We ran DFT-r2SCAN on Au6CdAg (Cmmm, #65) and found that its computed band-gap energy is 0.00 eV.
In the lab, Sc0.2Al0.8N (alloy, P63mc) shows a band gap of 5.0 eV (film, absorption edge from spectroscopic ellipsometry). We ran B3PW91 on ordered Sc0.2Al0.8N (I-4m2, #119) and found that its computed lowest direct bandgap is 4.231 eV.
We ran MACE-MPA-0 (machine-learned potential) on ordered Ge0.8Sn0.2 (R3m, #160) and found that its Hill-averaged shear modulus G_H is 29.32 GPa, its Young's modulus (Voigt–Reuss–Hill average) is 76.15 GPa, its elastic modulus C11 is 104.8 GPa, its elastic modulus C12 is 43.10 GPa, its elastic modulus C13 is 38.65 GPa and its elastic modulus C33 is 117.6 GPa.
We ran DFT-r2SCAN on γ′-TiNi3 (remark: without LO-TO splitting) and found that its highest phonon wavenumber at q = 0 (without LO–TO splitting) is 282 cm-1.
Measurements on GaSb (F-43m) at ambient pressure find a C12 of 40.33 GPa (298 K, ultrasonic wave velocities) and a C44 of 43.3 GPa (single crystal, 298 K, adiabatic). Measurements on GaSb (ZnS type, F-43m) at ambient pressure find a C11 of 88.5 GPa (single crystal, adiabatic). Measurements on GaSb (cubic, F-43m) at ambient pressure find a Young's modulus of 76 GPa (298 K). Measurements on GaSb (zincblende, F-43m) at ambient pressure find a shear modulus of 35.4 GPa (isotropic polycrystal average). We ran DFT-PBEsol on zinc-blende GaSb (F-43m, #216) (at a pressure of 1 GPa) and found that its Hill-averaged shear modulus G_H is 32.38 GPa, its Young's modulus (Voigt–Reuss–Hill average) is 81.70 GPa, its elastic modulus C11 is 87.00 GPa, its elastic modulus C12 is 42.17 GPa and its elastic modulus C44 is 41.44 GPa.
When ordered Sn0.2Si0.8C (I-4m2, #119) is calculated with DFT-r2SCAN, the cell parameter a is 3.169 Å, the c is 22.58 Å, the volumetric mass density is 4.262 g/cc and the ⟨d_NN⟩ is 1.923 Å.
When OsB2 (P6_3/mmc, #194) is calculated with DFT-HSE06 (remark: doubtful: it includes the strain energy of another functional's geometry), the heat of formation is -0.25 eV atom⁻¹.
When BaLaV2O5 (P4/mmm, #123) is calculated with PBEsol+U, the N(E) within ~0.2 eV of E_F is 0.168 states/eV per atom, the spin polarization near the Fermi level is 53.20 % and the largest on-site spin moment is 2.038 μB.
We ran DFT (LDA) on BaCaCdSe3 (Cmcm, #63) and found that its electron band mass is 0.19 m₀.
We ran HSE06+BSE on K3ScCl6 (R-3, #148) (uniaxial [0001] strain of +0.8%) and found that its ground-state direct-exciton binding energy is 2.354 eV, its lowest dipole-allowed exciton energy is 3.948 eV and its refractive index n at 589 nm with electron-hole interaction is 1.756.
When ordered SrI0.5Br1.5 (P-4m2, #115) is calculated with HSE06+BSE, the refractive index n at 589 nm with electron-hole interaction is 2.054.
We ran PBEsol+DMFT on PdS6F2 (C2/m, #12) and found that its maximum long-time d-shell magnetic moment in the paramagnetic phase is 0.013 μB and its largest instantaneous d-shell moment m_inst is 0.832 μB.
Experimentally, Nb3In (A15, Pm-3n) has a = 5.303 Å (high-pressure synthesised). When Nb3In (Pm-3n, #223) (at a pressure of 6 GPa) is calculated with DFT-r2SCAN, the cell parameter a is 5.248 Å, the volumetric mass density is 9.043 g/cc and the ⟨d_NN⟩ is 2.701 Å.
We ran DFT-PBEsol on RbBe2BO3F2 (R32) (on the lattice of KBe2BO3F2) and found that its ⟨d_NN⟩ is 1.595 Å and its ⟨d⟩ from the Rb site to its 6 NNs is 2.765 Å.
When Hf2Ru (P4/mmm, #123) is calculated with N12, the computed band-gap energy is 0.00 eV.
When MgLuPdAg (F-43m, #216) is calculated with DFT-PBEsol, the B_0 is 92 GPa.
We ran r²SCAN+SOC on MgGaTlSe2Te2 (C2, #5) and found that its cell volume per atom is 31.0 Å3/atom.
We ran DFT-HSE06 on WTaCu2 (P-6m2, #187) and found that its heat of formation is 0.46 eV atom⁻¹.
When MgZn2SeTe2 (Imm2, #44) is calculated with DFT-r2SCAN, the lowest zone-centre optic mode frequency (negative when imaginary) is 57.27 cm-1, the orientationally averaged electronic relative permittivity ε_r,∞ is 6.381 and the mean long-wavelength refractive index is 2.526.
We ran DD-RSH-CAM on Rb2H2Te (C2/c, #15) (ε_biax = +1.6% in the (100) plane) and found that its computed band-gap energy is 4.97 eV.
We ran GLLB-SC on SnZrCl6 (R-3, #148) (uniaxial [0001] strain of +0.8%) and found that its computed band-gap energy is 3.90 eV.
We ran PET-OMAD-S (machine-learned potential) on Ba2In2O5 (C2/m, #12) and found that its Hill-averaged shear modulus G_H is 35.66 GPa, its Young's modulus (Voigt–Reuss–Hill average) is 92.16 GPa, its Poisson's ratio (Voigt–Reuss–Hill average) is 0.292, its v_L (polycrystal) is 4.383 km/s, its transverse elastic wave velocity in the polycrystal is 2.375 km/s and its Debye characteristic temperature from elastic data is 306.5 K.
We ran DFT-PBEsol on CsRb2Ir3Se6 (Cm, #8) (remark: doubtful) and found that its electron band mass is 0.35 m₀.
We ran r²SCAN+SOC on V2Ru3Ir3 (P-6m2, #187) and found that its heat of formation is -0.36 eV atom⁻¹.